* B2 MgSc, relaxed from Pmma: PBE average volume per atom 24 Å³/atom
* K2AgBiI6 (space group No. 225): PW91 (remark: doubtful: it includes the strain energy of another functional's geometry) ΔE_f -0.9 eV/atom
* MnTi2SnO6 (space group No. 146): PBEsol average volume per atom 12 Å³/atom
* D019 Ti3Al, -0.5% strain applied along the [0001] axis: PBEsol average volume per atom 16 Å³/atom; vs measured: unstrained Ti3Al (P63/mmc): volume 16.72 Å³/atom (300 K, diffraction)
* InAlN2 (space group No. 156): PBEsol (remark: without LO-TO splitting) top zone-centre optical mode 707 cm^-1
* CsAlO2 (space group No. 227): PBE (remark: doubtful) orientationally averaged effective hole mass (harmonic average) 1.693 m_e
* AlBN2 (space group No. 25), at 1.5 GPa: PBE0 calculated lowest direct bandgap 5.061 eV
* B3NPAs (space group No. 156): PBE second-order elastic constant C44 121.0 GPa, Poisson's ratio ν_H in the Hill approximation 0.288, empirically estimated Vickers hardness 12.63 GPa, polycrystalline longitudinal sound velocity 8.409 km s⁻¹, polycrystalline transverse sound velocity 4.592 km s⁻¹, elastic Debye temperature θ_D 693.5 K
* BaTiO3 (space group Pm), +1.5% biaxial strain in the (001) plane: PBE average volume per atom 13 Å³/atom; vs measured: unstrained BaTiO3 (R3m): volume 12.83 Å³/atom (diffraction)
* Pd2SeTe (space group P-6m2), +1% biaxial strain in the (0001) plane: r2SCAN N(E) within ~0.2 eV of E_F 0.539 states/eV per atom
* Ta2Nb3C2N3 (space group Amm2): LAK N(E) within ~0.2 eV of E_F 0.513 states/eV per atom
* WSSe (space group No. 160): PBE+D3(BJ) average volume per atom 18 Å³/atom
* Tl2SbBi (space group No. 123), -2% strain applied along the [001] axis: optB88-vdW N(E) within ~0.2 eV of E_F 0.475 states/eV per atom, avg. Fermi velocity v_F 6.466 10⁵ m/s
* K2MoCl3Br3 (space group No. 160), -2.25% strain applied along the [0001] axis: PBE average volume per atom 30 Å³/atom
* W3VS8 (space group No. 25), [001]–[100] shear strain: +2.4%: r2SCAN+rVV10 N(E) within ~0.4 eV of E_F 0.222 states/eV per atom
* HfTaTi2Si4 (space group No. 25), at 6 GPa: RPBE calculated VBM–CBM gap 0.0 eV
* NbSe2, 2D sheet, biaxial in-plane strain ε = +2%: LDA workfunction 5.8 eV
* ScFe4Ag2In2 (space group P63/mmc): PBE maximum local spin moment 2.380 Bohr magnetons
* Mg2BiCl (space group No. 160): PBE (remark: without LO-TO splitting) top zone-centre optical mode 244 cm^-1
* VMn6SbO12 (space group No. 12): r2SCAN calculated k-mesh bandgap (can be wider than the actual bandgap, values under 0.1 eV given as 0) 0.00 eV
* ZrS2, 2D sheet, in the TaS2 lattice: PBEsol mean nearest-neighbor separation 2.496 angstrom, thickness d from the bottommost to the topmost atom 3.183 angstrom, mean distance between the zirconium site and the 6 closest atoms 2.496 angstrom
* NaYIr5Ag5 (space group No. 35), at 3 GPa: PBEsol largest Na–ligand distance in the first coordination shell 2.939 angstrom, volume change -2.263 %
* TaNO (space group C2/m), +2.25% uniaxial strain along [010]: PBEsol calculated VBM–CBM gap 2.0 eV; vs measured: unstrained TaNO (C2/m): optical gap 2.15 eV (roughly, at an unstated temperature)
* Pb3HfTi2O9 (space group No. 65), at 8 GPa: PBEsol average volume per atom 12 Å³/atom
* MgO (space group No. 225), +3% equibiaxial strain in (001), other strain components zero: PBE conduction-band effective mass 0.32 m_e
* Nb4InC3 (space group P63/mmc), +1.6% uniaxial strain along [0001]: PBEsol N(E) within ~0.4 eV of E_F 0.269 states/eV per atom, strain-induced change in total energy 3.292 meV atom⁻¹, applied uniaxial stress (σ > 0 for tension) 4.871 GPa
* Fe7Pt8Ni (space group No. 65), -3% (001) biaxial strain: EAM (force field) strain-induced change in total energy 20.16 meV atom⁻¹, average of the two in-plane principal stresses (tension taken as positive) -8.253 GPa
* Ga4SbAs3 (space group No. 215): LDA (remark: doubtful: so small a gap may close between the k-points) calculated VBM–CBM gap 0.0 eV; vs measured: GaAs0.75Sb0.25 (alloy, F-43m): band gap 1.08 eV (film, 300 K, photoemission)
* In3GaSe2S2 (space group No. 156): PBE+D3(BJ) lattice parameter a 3.886 angstrom, lattice parameter c 16.29 angstrom, ρ 4.958 g/cc, mean nearest-neighbor separation 2.553 angstrom, d_min(Se–first shell) 2.514 angstrom, largest Se–ligand distance in the first coordination shell 2.630 angstrom
* Ti6CN5 (space group No. 12), +2% equibiaxial strain in (100), other strain components zero: r2SCAN N(E) within ~0.4 eV of E_F 0.366 states/eV per atom, strain-induced change in total energy 15.45 meV atom⁻¹, average of the two in-plane principal stresses (tension taken as positive) 12.74 GPa
* NaLaZr2O6 (space group Imm2), +3.6% biaxial strain in the (001) plane: PBEsol (remark: without LO-TO splitting) top zone-centre optical mode 748 cm^-1
* L12 Ag3Mg (space group No. 221): revPBE (remark: doubtful) N(E) within ~0.2 eV of E_F 0.306 states/eV per atom